Calculated properties

Crystal, Symmetry, Case, Method, Remark, Result, experiment
BaNiIrSi₂ (barium nickel iridium silicide), I-4m2, -, DFT-HSE06, -, density of states within about 0.2 eV of the Fermi level 0.371 states/eV per atom, -
Mg-Fe-Pd compound MgFePd₆, I4mm, -, BEEF-vdW, -, net magnetic moment 0.6 μB per atom, -
phosphorus pentabromide, P4/nmm, -, r²SCAN+D3(BJ), -, volume 32 Å³ per atom, PBr5 (Pbcm): volume 32.83 Å³/atom (diffraction)
Zr₄FeNiSb₂ (zirconium iron nickel antimonide), Pm, -, DFT-r2SCAN, -, density of states within about 0.2 eV of the Fermi level 0.709 states/eV per atom, -
MoCo₃Si₅ (molybdenum cobalt silicide), P3m1, -, RPA@r²SCAN, -, formation energy -0.3 eV per atom, -
K2ZrPoO6, Fm-3m, -, AM05, -, shear modulus (Hill average) 91.87 GPa; Young's modulus (Hill average) 217.5 GPa; elastic constant C11 293.7 GPa; elastic constant C12 25.05 GPa; elastic constant C44 70.94 GPa; Poisson's ratio (Hill average) 0.184, -
Mn2Ir2Co2GaSi, P-4m2, -, DFT-PBEsol, -, lowest optical phonon at the zone centre (negative if imaginary) 93.88 cm⁻¹, -
ZnMoN2, P-3m1, -, SevenNet-0 (machine-learned potential), -, highest zone-centre vibration of the computed cell 638.0 cm⁻¹; energy relative to the P63/mmc order 166.1 meV/atom, -
Y₂CuO₄ (yttrium copper oxide), I4/mmm, -, DFT-r2SCAN, -, volume 12 Å³ per atom, -
GeAs₄STe₆, P-3m1, -, r²SCAN+rVV10, -, density 6.040 g/cm³; mean distance to the nearest neighbour 2.827 Å; lattice constant a 4.016 Å; lattice constant c 23.03 Å; mean distance from the As site to its 6 nearest neighbours 2.845 Å, -
Pt4NiCu5, P4/mmm, -1% biaxial strain in the (001) plane, LAK, -, net magnetic moment 0.1 μB per atom, -
BeCd5Se6, P3m1, -, DFT-HSE06, -, formation energy -0.7 eV per atom, -
Pt2NiCuAl6, P3m1, -, optPBE-vdW, -, density of states within about 0.2 eV of the Fermi level 0.202 states/eV per atom, -
Ca-Cr-In compound CaCr₂In₄, I4/mmm, -, PET-OMat-S (machine-learned potential), not the ground state, formation energy 0.1 eV per atom, -
Hf3Zr3PtSb2, P-62m, +2% biaxial strain in the (0001) plane, DFT-PBEsol, -, "density of states within about 0.2 eV of the Fermi level 0.532 states/eV per atom; mean in-plane stress, positive in tension 4.596 GPa", -
CuInSi₂O₆, R3, -, DFT-HSE06, -, lattice constant a 4.796 Å; lattice constant c 14.64 Å; density 5.646 g/cm³; mean distance to the nearest neighbour 1.828 Å; shortest distance from Si to its first shell of neighbours 1.768 Å; longest distance from Si to its first shell of neighbours 1.818 Å, -
Ta4V5, P-3m1, -, SevenNet-0 (machine-learned potential), without LO-TO splitting, highest zone-center phonon frequency 199 cm⁻¹, -
CsRbPdC₂ (cesium rubidium palladium carbide), P3m1, -, MACE-MPA-0 (machine-learned potential), -, volume 27 Å³ per atom, -
La3Y5ScGa6, F222, -, DFT-PBEsol, -, density of states within about 0.4 eV of the Fermi level 1.002 states/eV per atom, -
Sr3Ta2TiO9, P-3m1, -2.4% uniaxial strain along [11-20], r²SCAN+D3(BJ), -, calculated band gap 0.0 eV, -
MgCuSTe, P4/mmm, at p = 3 GPa, DFT-r2SCAN, -, change in volume -3.915 %, -
CH4N2Se, Pmc21, on the lattice of CH4N2S, evGW0@r²SCAN, "doubtful: a control may not isolate what it is meant to, or may not be quite as described", calculated smallest direct gap 5.512 eV, -
trititanium aluminide, P6₃/mmc, +1.8% shear deformation between [1-100] and [0001], EAM (force field), -, energy relative to the unstrained cell 0.477 meV/atom; shear stress 0.434 GPa, -
Nb-Au compound NbAu, P4/mmm, (001) in-plane biaxial strain of +2%, DFT-r2SCAN, -, "density of states within about 0.2 eV of the Fermi level 0.695 states/eV per atom; mean Fermi velocity 5.749 10⁵ m/s; energy relative to the unstrained cell 9.332 meV/atom; mean in-plane stress, positive in tension 4.541 GPa", -
C16H10ZnN4O2, P-1, -, PBE0, -, calculated smallest direct gap 4.227 eV, -
KSnAs (potassium tin arsenide), P6₃mc, -, DFT-r2SCAN, -, hole mass (harmonic mean over directions) 0.360 m_e, -
Sc-Ru-Zn compound Sc₃Ru₄Zn, R-3m, -, DFT-PBEsol, -, volume 15 Å³ per atom, -
MnMoF₆ (manganese molybdenum fluoride), P6₃/mmc, -, DFT-PBEsol, -, net magnetic moment 0.8 μB per atom, -
ordered In₂.₅Ga₀.₅Te₄, I-4, -, DFT-r2SCAN, -, lattice constant a 10.17 Å; lattice constant c 9.010 Å; density 5.936 g/cm³; mean distance to the nearest neighbour 2.818 Å; shortest distance from Te to its first shell of neighbours 2.676 Å; longest distance from Te to its first shell of neighbours 3.246 Å, -
Fe-Rh compound FeRh₇, I4/mmm, -, DFT-PBEsol, without LO-TO splitting, highest zone-center phonon frequency 234 cm⁻¹, -
ordered Rb₂Zn₀.₅Cd₀.₅Ge₀.₅Sn₀.₅, Cm, -, mBJ, -, hole mass (harmonic mean over directions) 1.539 m_e, -
Sn3N4, Pnma, -, DFT-r2SCAN, -, formation energy 0.3 eV per atom, -